We ran r²SCAN+rVV10 on an In_Se^0 center (site 1 of 3) in In4Se3S (#160) (32-site supercell) and found that its calculated maximum bandgap in the neighbourhood of the Fermi energy is 0.463 eV and its calculated HOMO-LUMO energy gap ΔEHL is 0.000 eV.

We ran HSE06 on a Na_V center in t-lanthanum vanadate (1 out of 6) (remark: doubtful: two programs disagree under PBEsol) and found that its calculated maximum bandgap in the neighbourhood of the Fermi energy is 2.553 eV, its calculated HOMO-LUMO energy gap ΔEHL is 2.553 eV, its total magnetic moment per cell is 2 μB and its highest spin moment of any atom is 0.626 μB. When undoped LaVO4 (monoclinic monazite, P21/c) is measured, the band gap is 3.5 eV (powder).

When a Ga_Al center (site 1 of 2) in In4Al2P5As (#25) (1 out of 4) is calculated with HSE06 (remark: doubtful), the calculated maximum bandgap in the neighbourhood of the Fermi energy is 1.635 eV.

When Si5C3 (#121) is calculated with r²SCAN+rVV10, the calculated maximum bandgap in the neighbourhood of the Fermi energy is 0.394 eV and the calculated HOMO-LUMO energy gap ΔEHL is 0.394 eV.

We ran HSE06 on Sb substituting for Hg (site 4 of 4) in Hg7STe6 (I-4m2) (1 in 14) and found that its calculated maximum bandgap in the neighbourhood of the Fermi energy is 0.346 eV and its calculated HOMO-LUMO energy gap ΔEHL is 0.000 eV.

We ran DSH on a Ga_C center in CN (#58) (1 out of 32) and found that its calculated maximum bandgap in the neighbourhood of the Fermi energy is 3.219 eV, its calculated HOMO-LUMO energy gap ΔEHL is 1.753 eV, its total magnetic moment per cell is 1 μB and its highest spin moment of any atom is 0.186 μB.

When an Ag_Rb^0 center in RbAg3Se2 (#12) (36-site supercell) is calculated with HSE06, the calculated maximum bandgap in the neighbourhood of the Fermi energy is 0.641 eV and the calculated HOMO-LUMO energy gap ΔEHL is 0.641 eV.

When an Al_Pb center in cheremnykhite (Pb3Zn3V2TeO14) (1 out of 6) is calculated with HISS, the calculated maximum bandgap in the neighbourhood of the Fermi energy is 3.202 eV, the calculated HOMO-LUMO energy gap ΔEHL is 1.397 eV, the total magnetic moment per cell is 1 μB and the highest spin moment of any atom is 0.174 μB. When undoped Pb3Zn3V2TeO14 (trigonal, P321) is measured, the band gap is 3.68 eV.

We ran HSE06 on Rb2KAg3Sb2 (#166) and found that its calculated maximum bandgap in the neighbourhood of the Fermi energy is 1.849 eV and its calculated HOMO-LUMO energy gap ΔEHL is 1.849 eV.

We ran PBEsol+D3 on a V_O^0 center (site 3 of 3) in BaSrGeO4 (#11) (28-site supercell) and found that its calculated maximum bandgap in the neighbourhood of the Fermi energy is 2.773 eV and its calculated HOMO-LUMO energy gap ΔEHL is 2.773 eV.

We ran HSE06 on a Sn_V center in magnesium metavanadate (MgV2O6) (#12) (1 out of 12) (remark: doubtful: a label or description may not fit the structure that was computed) and found that its calculated maximum bandgap in the neighbourhood of the Fermi energy is 2.355 eV.

When a neutral S-on-Se antisite in Ge4S2SeTe (R3m) (32-atom cell) is calculated with HSE06, the calculated maximum bandgap in the neighbourhood of the Fermi energy is 0.653 eV and the calculated HOMO-LUMO energy gap ΔEHL is 0.653 eV.

We ran PBEsol+D3(BJ) on Cd substituting for Zn in ZnBr2 (I-42d) (1 in 10) and found that its calculated maximum bandgap in the neighbourhood of the Fermi energy is 3.345 eV and its calculated HOMO-LUMO energy gap ΔEHL is 3.345 eV.

We ran GW (G0W0@r²SCAN) on Al3N2P (#8) and found that its calculated maximum bandgap in the neighbourhood of the Fermi energy is 1.453 eV and its calculated HOMO-LUMO energy gap ΔEHL is 1.453 eV.

When Si substituting for Bi in Ba2LuBiO6 (C2/m) (1 in 4) is calculated with r²SCANh, the calculated maximum bandgap in the neighbourhood of the Fermi energy is 2.341 eV, the calculated HOMO-LUMO energy gap ΔEHL is 0.675 eV, the total magnetic moment per cell is 1 μB and the highest spin moment of any atom is 0.224 μB.

We ran r²SCAN50 on a Sn_Si center (site 3 of 5) in Ge2Si5 (#12) (1 out of 30) and found that its calculated maximum bandgap in the neighbourhood of the Fermi energy is 3.131 eV and its calculated HOMO-LUMO energy gap ΔEHL is 3.131 eV.

We ran PBEsol on a Zn_Au center in RbKAuP (#11) (1 out of 8) and found that its calculated maximum bandgap in the neighbourhood of the Fermi energy is 0.768 eV and its calculated HOMO-LUMO energy gap ΔEHL is 0.000 eV.

We ran PBEsol on Ga2Al3As4Sb (#44) and found that its calculated maximum bandgap in the neighbourhood of the Fermi energy is 0.717 eV and its calculated HOMO-LUMO energy gap ΔEHL is 0.717 eV.

When Sb substituting for P (site 1 of 4) in Ga5AlP4As2 (Pm) (1 in 8) is calculated with HSE06, the calculated maximum bandgap in the neighbourhood of the Fermi energy is 1.730 eV and the calculated HOMO-LUMO energy gap ΔEHL is 1.730 eV.

When a Na_In center in hexagonal InGaO3 (#194) (1 out of 6) is calculated with HSE06, the calculated maximum bandgap in the neighbourhood of the Fermi energy is 2.722 eV, the total magnetic moment per cell is 2 μB and the highest spin moment of any atom is 0.269 μB. In experiments on undoped InGaO3 (β-Ga2O3 type, C2/m), the band gap is 3.3 eV (approximate).

When K2AgSb (Cmcm) is calculated with HSE06, the calculated maximum bandgap in the neighbourhood of the Fermi energy is 1.682 eV and the calculated HOMO-LUMO energy gap ΔEHL is 1.682 eV.

When Pb substituting for Ca (6-fold site) in Ca3TeO6 (P21/c) (1 in 12) is calculated with r2SCAN, the calculated maximum bandgap in the neighbourhood of the Fermi energy is 3.400 eV and the calculated HOMO-LUMO energy gap ΔEHL is 3.400 eV.

When a Ga_Se center in Ni3Se4O10Cl2 (#12) (1 out of 8) is calculated with HSE03 (remark: not the ground state), the calculated maximum bandgap in the neighbourhood of the Fermi energy is 1.491 eV, the calculated HOMO-LUMO energy gap ΔEHL is 0.837 eV, the total magnetic moment per cell is 11 μB and the highest spin moment of any atom is 1.743 μB.

We ran SCAN0 on an Al_In center in chalcopyrite silver indium telluride (with 10% aluminum) and found that its calculated maximum bandgap in the neighbourhood of the Fermi energy is 1.923 eV and its calculated HOMO-LUMO energy gap ΔEHL is 1.923 eV. As measured, undoped AgInTe2 (chalcopyrite, I-42d) has a band gap of 0.95 eV (thermal gap at 0 K).

When SnGe6Si9 (#6) is calculated with HSE06, the calculated maximum bandgap in the neighbourhood of the Fermi energy is 0.582 eV and the calculated HOMO-LUMO energy gap ΔEHL is 0.582 eV.

We ran r2SCAN on a Na_Sn center in Sn6SiO8 (#119) (1 out of 12) (remark: doubtful: the moment doesn't fit the electron count, so bands are partly filled on this k-mesh) and found that its calculated maximum bandgap in the neighbourhood of the Fermi energy is 1.188 eV and its calculated HOMO-LUMO energy gap ΔEHL is 0.000 eV.

When RuGaF6 (#148) is calculated with M06 (remark: doubtful), the calculated maximum bandgap in the neighbourhood of the Fermi energy is 3.459 eV.

We ran rev-vdW-DF2 on a Br_S center (site 1 of 3) in HfSn2S6 (#164) (1 out of 24) and found that its calculated maximum bandgap in the neighbourhood of the Fermi energy is 0.824 eV and its calculated HOMO-LUMO energy gap ΔEHL is 0.000 eV.

When a V_S^0 center (site 2 of 2) in AgS2 (#13) (24-site supercell) is calculated with PBEsol, the calculated maximum bandgap in the neighbourhood of the Fermi energy is 0.720 eV and the calculated HOMO-LUMO energy gap ΔEHL is 0.000 eV.

We ran HSE06 on a Mo_Se^0 center (next to 3 Mo) in WMo3S4Se4 (#25) (24-site supercell) and found that its calculated maximum bandgap in the neighbourhood of the Fermi energy is 0.970 eV, its calculated HOMO-LUMO energy gap ΔEHL is 0.970 eV, its total magnetic moment per cell is 2 μB and its highest spin moment of any atom is 2.118 μB.

We ran HSE06 on In3AlSb4 (#8) and found that its calculated maximum bandgap in the neighbourhood of the Fermi energy is 0.738 eV and its calculated HOMO-LUMO energy gap ΔEHL is 0.738 eV.

We ran PBEsol on a P_In center in wolframite-type indium vanadate (1 out of 4) and found that its calculated maximum bandgap in the neighbourhood of the Fermi energy is 2.220 eV and its calculated HOMO-LUMO energy gap ΔEHL is 0.000 eV.